First-principles data

Task: estimate the DFT-PBEsol result for neutral antisite Mg on the Zr sublattice (MgZr) in Mg3Zr (P4/mmm, no. 123) (32-atom cell, Zr-rich).
Answer: formation energy 0.18 eV

Q: What does DFT-PBEsol give for Ru4Pt2CoNiAl8 (I4/mmm, no. 139)?
A: The formation energy is -0.78 eV/atom.

Task: estimate the PET-MAD-S 1.6 (machine-learned potential) result for Al4GaN3As2 (P1).
Answer: formation energy -0.79 eV/atom

Task: estimate the r²SCAN+SOC result for a (110)-oriented surface of TaWMo2 (P4/mmm, no. 123) (9.0 Å film).
Answer: density of states within about 0.2 eV of the Fermi level 0.691 states/eV per atom

Q: What does DFT-PBEsol give for a (11-20)-oriented surface of SrNiCuSi (P-6m2, no. 187) (8.1 Å film)?
A: The work function is 3.50 eV.

Q: What does DFT-HSE06 give for Sc4As3Se (Pm-3m, no. 221)?
A: The computed band gap is 0.00 eV.

Task: estimate the rev-vdW-DF2 result for an atomically thin sheet of γ′-GaSe (1 layer).
Answer: ionization potential 5.99 eV
Experiment gives GaSe (P-6m2) an ionisation energy of 5.4 eV (ultraviolet photoemission in ultrahigh vacuum).

Q: What does DFT-HSE06 give for a (100)-oriented surface of Pb2HgS3 (C2/m, no. 12) (6.0 Å film)?
A: The surface energy is 0.50 J/m2.

Task: estimate the r²SCAN+rVV10 result for an atomically thin sheet of SnInSbTe4 (R3m, no. 160) (2 layers) (remark: doubtful).
Answer: ionization potential 5.35 eV

Q: What does DFT-PBEsol give for a Mn substitutional on Pt (MnPt) in L12 TiPt3 (1 in 24)?
A: The density of states within about 0.4 eV of the Fermi level is 0.605 states/eV per atom, the spin polarisation near the Fermi level is -22.34 % and the largest spin moment on one atom is 2.490 μB.

Q: What does DFT-r2SCAN give for a (110)-oriented surface of CdSnHg2Se4 (Pmn21, no. 31) (11.4 Å film)?
A: The computed band gap is 1.27 eV.

Q: What does DFT-HSE06 give for a neutral Zr-site vacancy (VZr) in Zr4MoIr3 (I4/mmm, no. 139) (32-atom cell)?
A: The density of states within about 0.4 eV of the Fermi level is 0.316 states/eV per atom.

Task: estimate the DFT-PBEsol result for a Cd substitutional on In (CdIn) in L21 HfAu2In (1 in 8).
Answer: density of states within about 0.4 eV of the Fermi level 0.287 states/eV per atom

Task: estimate the DFT-PBEsol result for a Co substitutional on Cu (CoCu) in chalcopyrite CuGaTe2 (I-42d, no. 122) (1 in 8).
Answer: net spin moment of the cell 2 μB and largest spin moment on one atom 1.477 μB

Task: estimate the rMS-RPBEl result for ZrTe3 (P21/m, no. 11).
Answer: density of states within about 0.4 eV of the Fermi level 0.312 states/eV per atom

Task: estimate the TPSS result for a B substitutional on C (BC) (site 2 of 2) in TaMoCN (P3m1, no. 156) (25% B).
Answer: density of states within about 0.4 eV of the Fermi level 0.442 states/eV per atom

Task: estimate the DFT-PBEsol result for CoCuPt2NiAl5 (Amm2).
Answer: bulk modulus 175 GPa

Task: estimate the DFT-r2SCAN result for Zn substituting for In in CuInSnS4 (Imma) (1 in 4).
Answer: lattice constant a 7.334 Å, lattice constant b 7.439 Å, lattice constant c 10.48 Å, mean distance from the doped site to its 6 nearest neighbours 2.527 Å and change in volume per atom -1.843 %

Task: estimate the DFT-PBEsol result for a B substitutional on Ge (BGe) in spinel Ni2GeO4 (1 in 4) (remark: doubtful: the moment doesn't fit the electron count, so bands are partly filled on this k-mesh).
Answer: net spin moment of the cell 16.2 μB and largest spin moment on one atom 1.579 μB

Task: estimate the optB88-vdW result for a (11-20)-oriented surface of FeCoNi2 (P-3m1, no. 164) (7.4 Å film).
Answer: work function 4.20 eV

Q: What does DFT-PBEsol give for LuF3 (Pm-3m, no. 221)?
A: The volume is 19.4 Å³/atom.

Q: What does DFT-r2SCAN give for a Cl substitutional on N (ClN) in CaRhN (P4/mmm, no. 123) (1 in 8) (remark: doubtful: two programs disagree under PBEsol)?
A: The substitution energy is 0.79 eV.

Q: What does DFT-r2SCAN give for Zn substituting for Bi in Fr2AgBiCl6 (Fm-3m) (1 in 4)?
A: The lattice constant a is 10.70 Å and the change in volume per atom is -4.398 %.

Q: What does DFT-PBEsol give for the (010) surface of CaMgAuIn (Cmc21) (15.6 Å film)?
A: The work function is 2.87 eV.

Task: estimate the DFT-PBEsol result for neutral antisite Al on the Sb sublattice (AlSb) (site 3 of 4) in In2AlAsSb2 (P3m1, no. 156) (36-atom cell, from the pure elements).
Answer: formation energy 2.08 eV

Task: estimate the DFT-r2SCAN result for a neutral P-site vacancy (VP) in LaIr2GeP (P4/nmm, no. 129) (30-atom cell).
Answer: density of states within about 0.4 eV of the Fermi level 0.476 states/eV per atom

Q: What does GW (G0W0@r²SCAN) give for a neutral N interstitial (N_{i}) in GeSi5N8 (I-4, no. 82) (28-atom cell)?
A: The computed widest gap near the Fermi level is 2.110 eV and the computed gap between filled and empty levels is 2.110 eV.

Q: What does DFT-PBEsol give for a Cl substitutional on Br (ClBr) (next to 3 Na and 3 Sn) in a sheet of NaSnBr3 (1 in 12)?
A: The ionization potential is 6.28 eV.

Task: estimate the DFT-r2SCAN result for a Re substitutional on Mn (ReMn) in CrMnPd6 (P4/mmm, no. 123) (1 in 4).
Answer: density of states within about 0.4 eV of the Fermi level 0.991 states/eV per atom, spin polarisation near the Fermi level 31.96 %, net spin moment of the cell 27.1 μB and largest spin moment on one atom 4.332 μB

Task: estimate the DFT-r2SCAN result for a Pt substitutional on Co (PtCo) in HfCo2Al5 (I4/mmm, no. 139) (1 in 8).
Answer: substitution energy -1.05 eV

Task: estimate the DFT-HSE06 result for a neutral Ti-site vacancy (VTi) (site 1 of 4) in Ti4WAl2C3 (R3m, no. 160) (40-atom cell, from the pure elements) (remark: doubtful: it includes the strain energy of another functional's geometry).
Answer: formation energy 6.87 eV

Q: What does HLE16 give for a Ga substitutional on Si (GaSi) (site 2 of 3) in SiO2 (C2/m, no. 12) (1 in 12)?
A: The net spin moment of the cell is 1 μB and the largest spin moment on one atom is 0.225 μB.